With PBE, we obtain for InCu7O4 in C2/m (+0.5% uniaxial strain along [001]) a computed band-gap energy of 0.51 eV.
With PET-OMAD-S (machine-learned potential), we obtain for TiSO5 in Pnma (+0.8% biaxial strain in the (100) plane) a V/N of 13.9 Å^3/atom. When unstrained TiSO5 (Pnma) is measured, the volume is 12.95 Å³/atom (298 K, diffraction).
With PBEsol, we obtain for CsAgPb2Br6 in P4/mmm an electron effective mass of 0.52 m₀.
With PBEsol, we obtain for β-Si3N4 (+1.6% uniaxial strain along [0001]) a computed band-gap energy of 3.77 eV. When unstrained Si3N4 (c (cubic), Fd-3m) is measured, the band gap is 4.8 eV.
Calculations on LaAu3SiAl in P2/m, no. 10 (-3% uniaxial strain along [100]) with PBE yield a density of states within about 0.2 eV of the Fermi energy of 0.380 states/eV per atom, an E(ε) − E(0) of 6.457 meV atom⁻¹ and an applied uniaxial stress (σ > 0 for tension) of -3.502 GPa.
Calculations on Pt3Sb in I4/mmm, no. 139 with PBEsol (remark: doubtful) yield a density of states within about 0.2 eV of the Fermi energy of 0.178 states/eV per atom.
With PBE, we obtain for Sn4Ge3C in P-43m, no. 215 a V/N of 26.1 Å^3/atom.
Calculations on GeMo3C3Sn in P3m1, no. 156 with PBE yield an a of 3.495 Å, a c lattice constant of 11.95 Å, a ρ of 6.771 g/cm³, a ⟨d_NN⟩ of 2.096 Å, a minimum first-shell coordination distance d_min of C of 1.952 Å and a maximum first-shell C–neighbour separation r_max of 2.190 Å.
With PBEsol, we obtain for Co2HfSi2 in I4/mmm, no. 139 a V/N of 12.9 Å^3/atom.
Calculations on ordered Sn0.25Si0.75O2 in C2, no. 5 (-2.4% biaxial strain in the (001) plane) with HSE06@PBE yield a computed smallest direct gap of 5.382 eV.
With PBEsol, we obtain for B2 FeAl (-1% biaxial strain in the (110) plane) a V/N of 11.3 Å^3/atom. Experiment gives unstrained FeAl (Pm-3m) a volume of 12.32 Å³/atom (diffraction).
Calculations on a 2D form of SnO (-2% biaxial strain in its plane) with SevenNet-l3i5 (machine-learned potential) yield an E(ε) − E(0) of 6.970 meV atom⁻¹ and a mean normal membrane stress (tension positive) of -1.535 N/m.
With PBE, we obtain for a 2D form of MnBiSbS4 a largest local magnetic moment (spin contribution) of 4.288 μB.
With LAK, we obtain for pseudobrookite MgTi2O5 a harmonic mean of the directional hole effective masses of 1.082 m₀.
With optB86b-vdW, we obtain for WAl in Cmcm, no. 63 a density of states within about 0.2 eV of the Fermi energy of 0.620 states/eV per atom and a mean Fermi speed of 3.926 10⁵ m/s.
Calculations on ordered Cs0.5Na0.5F in P4/mmm, no. 123 with PBE+D3 yield a B_0 of 31 GPa.
Calculations on Al2PAs in P-4m2 with LDA yield a computed smallest direct gap of 1.366 eV.
With r²SCAN, we obtain for La2YAlO6 in C2/m, no. 12 a ρ of 6.236 g/cm³, a ⟨d_NN⟩ of 2.046 Å, an a of 9.769 Å, a unit cell dimension b of 5.644 Å, a c lattice constant of 5.711 Å and a conventional unit cell angle β of 124.1 °.
Calculations on ordered CdS0.6Se0.4 in Cm, no. 8 with PBEsol yield a V/N of 26.0 Å^3/atom.
With PBEsol, we obtain for Ca4NSbBr2 in I-4m2, no. 119 (at 4 GPa) (remark: doubtful) a harmonic mean of the directional hole effective masses of 0.806 m₀.
Calculations on hexagonal diamond Si in P63/mmc with GFN1-xTB (tight binding) yield a V/N of 22.0 Å^3/atom. Measurements on Si (Fd-3m) find a volume of 20.02 Å³/atom (298 K, diffraction).
Calculations on YSeH in P-6m2, no. 187 (+1.5% biaxial strain in the (0001) plane) with LDA yield a harmonic mean of the directional hole effective masses of 0.190 m₀.
With r2SCAN+D4, we obtain for ordered Li3OCl0.5Br0.5 in P4/mmm, no. 123 (remark: doubtful) an electron effective mass of 0.43 m₀.
Calculations on NiPb3P4 in I-42m, no. 121 with LDA yield a V/N of 23.5 Å^3/atom.